First-principles data

Task: estimate the PBE result for ZrSBr (#59) (wavelength: 633, thickness: 10).
Answer: yellowness b* -10, chroma C* 17, share of sunlight that a flat surface absorbs 61 %, share of daylight that a film 10 nm thick passes 80 % and width of the hyperbolic range of photon energy 1.71 eV

Q: What does r²SCAN give for Al3Ge5Si2As2 (Pmm2)?
A: The density is 4.00 g/cm³, the energy above competing phases is 37 meV/atom, the cohesive energy is 3.94 eV/atom and the states at Fermi level is 0.08 per eV per atom.

Task: estimate the r²SCAN result for BaLi$_{2}$SiSe$_{4}$ (#121).
Answer: net magnetic moment 0.0 μB per atom

Q: What does PET-MAD, harmonic (on a structure that the potential relaxed and DFT didn't) give for Tl$_{4}$Na (#12) (element: Na)?
A: The lowest optical phonon at Γ (negative if imaginary) by a learned potential is 24 cm⁻¹, the highest phonon at Γ without the LO shift by a learned potential is 131 cm⁻¹, the lowest phonon among the waves that double the cell (negative if imaginary) by a learned potential is -6 cm⁻¹, the most imaginary phonon (negative, or 0 if there is none) by a learned potential is -6 cm⁻¹ and the top of the phonon spectrum by a learned potential is 158 cm⁻¹.

Q: What does PBE0 give for NbLaO$_{4}$ (#88)?
A: The calculated least direct gap is 6.67 eV and the density is 5.81 g/cm³.
In the lab, NbLaO4 (C2/c) shows an optical gap of 4.35 eV (from a fit that allows for excitons, at an unstated temperature, by diffuse reflectance, on a powder). In the lab, NbLaO4 (monoclinic, C2/c) shows a density of 5.906 g/cm³ (powder, X-ray density, XRD unit cell).

Task: estimate the HSE06 result for ZnNiC$_{4}$N$_{4}$ (#132).
Answer: calculated least direct gap 5.37 eV

Task: estimate the PBEsol result for TiBaNa$_{2}$S$_{4}$ (#122).
Answer: density 3.15 g/cm³

Task: estimate the r²SCAN, of the electrons alone, at long wavelengths result for NbO$_{4}$Cl (#7).
Answer: birefringence 0.048 and refractive index 2.063